Computed values

Calculations on Ca1 F4 Pb1 (R-3m) (under biaxial strain of -1% in the (0001) plane) with PET-MAD-S 1.6 (machine-learned potential) yield a volume per atom of 15.3 Å³/atom.

Calculations on Bi1 Fe1 O6 Pb1 Sr1 (F-43m) (pressure: 6 GPa) with DFT-PBEsol (remark: not the ground state) yield a volume per atom of 12.9 Å³/atom.

With PBE+D3(BJ), we obtain for Ca1 Cl4 Mg1 (P2/m) a volume per atom of 24.9 Å³/atom.

Calculations on fluorite ruthenia with DFT-PBEsol yield a volume per atom of 9.1 Å³/atom. When RuO2 (P42/mnm) is measured, the volume is 10.46 Å³/atom (diffraction).

With DFT-PBEsol, we obtain for Hf3TiAl2C2 (P-3m1) (P-3m1 order with 0% unlike pairs) a volume per atom of 15.6 Å³/atom.

Calculations on Nb1 Se2 Ta1 Te2 (P3m1) with rev-vdW-DF2 yield a volume per atom of 25.3 Å³/atom.

Calculations on rock-salt lanthanum monoantimonide (Fm-3m) (under biaxial strain of -2% in the (001) plane) with DFT-PBE yield a volume per atom of 33.8 Å³/atom. Experimentally, unstrained LaSb (Fm-3m) has a volume of 34.17 Å³/atom (diffraction).

With DFT-PBE, we obtain for Nb1 Sc1 Si2 (Pmc2<sub>1</sub>) (under biaxial strain of -1.5% in the (001) plane) a volume per atom of 16.1 Å³/atom.

With PET-MAD-S 1.6 (machine-learned potential), we obtain for tungsten triselenide (Pm-3m) a volume per atom of 29.2 Å³/atom.

Calculations on Ge2 O6 Sc1 Ta1 (Fm-3m) with DFT-PBE yield a volume per atom of 13.1 Å³/atom.

With DFT-PBE, we obtain for Ba1 Cu1 (P6<sub>3</sub>/mmc) (under biaxial strain of +2.4% in the (11-20) plane) a volume per atom of 37.8 Å³/atom.

Calculations on carborundum (Imm2) with PET-OMat-S (machine-learned potential) yield a volume per atom of 11.1 Å³/atom. Experimentally, SiC (R3m) has a volume of 10.33 Å³/atom (diffraction).